DFT results

Hf6TeSe3 (Amm2), on the lattice of Ti6TeSe3
functional: r2SCAN+rVV10
remark: without LO-TO splitting
highest phonon wavenumber at q = 0 (without LO–TO splitting): 264 cm^-1

NaS (R3m)
functional: HSE06
volume: 22.8 Å³/atom
observed: NaS (R-3m): volume = 26.23 Å³/atom (diffraction)